| Formula | Space group | System | Method | Theoretical direct band gap [eV] | expt. |
|---|---|---|---|---|---|
| tetragonal Ga$_2$AlP$_3$ | I$\bar{4}$m2 | same cell size and shape as Ga$_2$AlAs$_3$ | HSE06@PBE | 1.998 | - |
| Sc2InN3 | P-3m1 | - | GGA-PBEsol | 2.050 | - |
| LaYAl2O6 | P4/mmm | - | RPBE | 3.325 | - |
| r-boron nitride | R3m | - | rev-vdW-DF2 | 4.670 | BN (hexagonal (layered), P63/mmc): smallest direct gap 6.42 eV (film, 300 K, photocurrent excitation spectroscopy) |